## orthorhombic SrEu2Zn [Cmcm]
r²SCAN+rVV10 results
volume: 36 Å³ per atom

## half-Heusler TiPdSn(111) slab
r²SCAN results
surface energy: 1.6 J/m²

## TaNb7 [I4/mmm]
RPBE results
adsorption energy of H by RPBE: -0.80 eV
adsorption energy of Cl by RPBE: -2.12 eV
adsorption energy of H less that of Cl by RPBE: 1.32 eV

## Ta2MnOs [Fm-3m]
r²SCAN results
density: 16.55 g/cm³
energy above competing phases: 44 meV/atom
cohesive energy: 7.07 eV/atom
states at Fermi level: 0.62 per eV per atom

## cubic Nb3Ni [Pm-3n]
r²SCAN results
net magnetic moment: 0.0 μB per atom

## Dy2CuGe2O8 [Cm]
HSE results
remark: 4f levels left out
calculated band gap: 4.1 eV

## tetragonal MnCoGe4 [I4/m], dilute Zn impurity
r²SCAN results
heat of solution of Zn: -0.29 eV
heat of solution of Zn at saturation: -0.27 eV
change of volume by one atom of Zn: -1.2 Å³

## cubic HfZn3 [Pm-3m]
r²SCAN results
density: 9.74 g/cm³
energy above competing phases: 26 meV/atom
cohesive energy: 2.91 eV/atom
states at Fermi level: 0.57 per eV per atom

## orthorhombic Fe2Co5Ga(010) slab [Pbam]
r²SCAN results
surface energy: 1.9 J/m²

## monoclinic CaAl2O4 [P21/c]
r²SCAN+rVV10 results
bulk modulus: 96 GPa

## tetragonal Zr4ZnSi(100) slab [P4/mcc]
r²SCAN results
surface energy: 1.8 J/m²

## orthorhombic Li5PtZn2 [Pbam]
r²SCAN results
net magnetic moment: 0.0 μB per atom

## HgB2C8N8 [P-3m1]
HSE06+D3 results
calculated band gap: 6.5 eV

## tetragonal Ga2GeSe [I-42d]
HSE results
calculated least direct gap: 1.27 eV

## monoclinic SbTe2 [C2/m]
optB86b-vdW results
formation energy: -0.1 eV per atom

## 1T-PtS2 [P-3m1]
G0W0 with spin-orbit coupling results
calculated band gap: 1.8 eV
experiment: band gap 0.95 eV (layer-type structure)

## orthorhombic Mg2MnGa3(110) slab [Cmcm]
RPBE results
remark: on (110), next to Ga, Mg and Mn
energy of N2's fragments side by side in RPBE: 1.04 eV

## Na2GeTeO6 [R3]
r²SCAN results
volume: 12 Å³ per atom
experiment: Na2GeTeO6 (P-31c): volume 11.96 Å³/atom (diffraction)

## CaSc2O4 [Pnma]
r²SCAN results
formation energy: -3.7 eV per atom

## Bi7Cu16TaO32 [C2]
HSEsol results
density: 8.51 g/cm³
energy above competing phases: 63 meV/atom

## orthorhombic LiBaYTe3 [Cmcm]
HSE results
calculated least direct gap: 1.78 eV
calculated band gap with spin-orbit coupling: 1.29 eV

## SrSiF6 [R-3]
HSEsol results
calculated least direct gap: 9.63 eV
density: 3.01 g/cm³
energy above competing phases: 7 meV/atom

## GdCd5 [Cmmm]
r²SCAN results
density: 8.62 g/cm³
energy above competing phases: 32 meV/atom
cohesive energy: 1.75 eV/atom
states at Fermi level: 0.39 per eV per atom

## tephroite (Mn2SiO4)
HSE results
calculated band gap: 3.8 eV